formula  space group  system  theory  remark  result  measured
In2NAs(100) slab  Pmn21  t_film = 3.9 Å  r²SCAN  -  specific surface energy 0.41 J/m^2  -
BaCaTi2O6  P4/mmm  -  rigid-ion Morse (force field)  -  volume 12.1 Å³ per atom  -
Ni3Fe  -  (111) film, ~8 Å thick, outermost Ni replaced by Co  r²SCAN  -  work function φ 5.09 eV  -
NbW2Si6(100) slab  C2/m  t_film = 16.0 Å  optB88-vdW  doubtful: it includes the strain energy of another functional's geometry  specific surface energy 2.18 J/m^2  -
MgCd3S2Se2  Cm  -  PBEsol  -  incompressibility 55 GPa  -
wurtzite CdS(11-20) slab  P63mc  t_film = 12.6 Å  PBEsol  doubtful: it includes the strain energy of another functional's geometry  specific surface energy 0.38 J/m^2  -
ordered Ga0.25Al0.75As  P-3m1  substitutional Cd on the Al site (Cd_Al) (site 2 of 2), 1 of 12 replaced  PBE+D3  -  D(E) averaged from about 0.4 eV below to about 0.4 eV above EF 0.338 states/eV per atom  -
Ti2NbAl9  C2/m  substitutional Sn on the Al site (Sn_Al) (site 1 of 4), 1 of 18 replaced  r²SCAN  -  D(E) averaged from about 0.4 eV below to about 0.4 eV above EF 0.306 states/eV per atom  -
ZrTiO4  P21212  (010) surface, 10.3 Å film  PBEsol  -  computed direct gap Eg,dir 2.878 eV  bulk ZrTiO4 (alloy, Pbcn): band gap 3.65 eV (diffuse reflectance at room temperature)
NbMo2S3Se3  P3m1  -  SCAN  -  D(E) averaged from about 0.4 eV below to about 0.4 eV above EF 0.246 states/eV per atom  -
PtPdSi2  Pmc21  (010) surface, 18.2 Å film  PBEsol  doubtful: it includes the strain energy of another functional's geometry  specific surface energy 2.35 J/m^2  -
CdHgSeTe  Pmm2  neutral vacant Se site (Va_Se), 32-atom cell, μi = μi(pure element)  PBEsol+D3(BJ)  doubtful: it includes the strain energy of another functional's geometry  formation energy 2.43 eV  -